Simulation summary

Formula	Space group	Case	Method	Remark	Result	experiment
Cs2LiNF6	Fm-3m, no. 225	-	GW (G0W0 from PBEsol)	-	calculated lowest direct bandgap 5.313 eV	-
H4FeO2Br2	C2/m	-	LDA+U	-	net magnetization 0.44 μB/atom	-
Ca3Zn2Ga	P-3m1, no. 164	ε_biax = -0.5% in the (10-10) plane	WC	-	electronic DOS in a window of about ±0.4 eV centered on the Fermi energy 0.565 states/eV per atom	-
HfZr7C4P	R3m	-	MACE-MPA-0 (machine-learned potential)	-	elastic stiffness c44 39.39 GPa; Poisson's ratio from the Hill-averaged bulk and shear moduli 0.284; aggregate compressional wave velocity VP 5.328 km s⁻¹; S-wave velocity of the polycrystalline material 2.926 km s⁻¹; θD from the mean sound velocity 376.5 K	-
Ga2Al5Sb7	R3m, no. 160	ε_biax = +2% in the (0001) plane	DFT-r2SCAN	-	effective mass of electrons 0.12 m₀	-
Ti5Nb4Al	P4/mmm, no. 123	fixed Ti5W4Al cell	PBEsol+DMFT	-	largest paramagnetic-state d-shell local moment at long times 0.267 μB; largest instantaneous d-shell magnetic moment 1.775 μB; m*/m_band 1.170	-
YPt2Sn	P6_3/mmc, no. 194	uniaxially strained by +1.5% along [1-100]	PET-OMAD-S (machine-learned potential)	-	V/N 19.8 A^3/atom	-
C16H10ZnN4S4	C2, no. 5	ε_biax = +1% in the (010) plane	MACE-MPA-0+D3(BJ) (machine-learned potential)	-	V/N 12.5 A^3/atom	-
PdHF6	C2/m, no. 12	ε_biax = +0.75% in the (001) plane	optB88-vdW	-	V/N 11.7 A^3/atom	-
Sn3Ge3Se5Te	P4mm, no. 99	-	AM05	-	V/N 25.1 A^3/atom	-
SrCaPd2Al6	Amm2, no. 38	-	DFT-r2SCAN	-	electronic DOS in a window of about ±0.2 eV centered on the Fermi energy 0.385 states/eV per atom	-
InGaP2	P3m1, no. 156	ε_biax = +1.5% in the (0001) plane	DFT-HSE06	-	unit-cell parameter a 4.062 Å; unit-cell edge length c 19.64 Å; ρ 4.373 g/cm^3; average distance from each atom to its closest neighbor 2.440 Å; shortest Ga–neighbor distance in the first coordination shell 2.367 Å; first-shell Ga bond distance (max.) 2.455 Å	-
Cs2NaScCl6 double perovskite	Fm-3m, no. 225	ε_biax = -1% in the (001) plane	DFT-PBEsol	-	V/N 27.8 A^3/atom	-
Sn3Si3C4Ge2	Cm, no. 8	ε_biax = -0.8% in the (001) plane	DFT-r2SCAN	-	electronic DOS in a window of about ±0.4 eV centered on the Fermi energy 0.120 states/eV per atom; elastic strain energy 1.764 meV atom⁻¹; average in-plane stress (tensile positive) -1.938 GPa	-
GeAs2Te4	R-3m, no. 166	ε_biax = -1% in the (0001) plane	r2SCAN+rVV10	-	elastic strain energy 1.756 meV atom⁻¹; average in-plane stress (tensile positive) -1.010 GPa	-
Cu4Sb4Se3STe4	Pm	-3% biaxial strain in the (001) plane	rev-vdW-DF2	-	calculated lowest direct bandgap 0.360 eV	-
L12 Ni3Sn	Pm-3m, no. 221	ε_biax = -0.5% in the (001) plane	DFT-HSE06	-	calculated bandgap 0.00 eV	unstrained Ni3Sn (P63/mmc): band gap 0 eV (metallic, no gap)
Pd2Fe3Co2	Imm2	-	HLE17	-	net magnetization 1.82 μB/atom	-
Pd2Ni3GeSi3	Amm2, no. 38	shear strain of +1.2% between the [010] and [100] directions	TASK	-	calculated bandgap 0.00 eV	-
cubic CaVO3	-	-	r2SCAN+SOC	doubtful: the smearing may have much effect on the result	net magnetization 0.20 μB/atom	-
Tl14Mn2O9	P3, no. 143	-	PBE+U	-	formation energy -0.92 eV per atom	-
SrHfTeO6	P312, no. 149	-	r2SCAN0	-	V/N 14.4 A^3/atom	-
CaS2	P-3m1	-	DFT (LDA)	doubtful: it includes the strain energy of another functional's geometry	formation energy -0.82 eV per atom	-
CrGa	Pm-3m, no. 221	uniaxially strained by +0.8% along [111]	MS0	-	electronic DOS in a window of about ±0.4 eV centered on the Fermi energy 0.435 states/eV per atom; maximum spin magnetic moment on a single atom 3.451 μB	-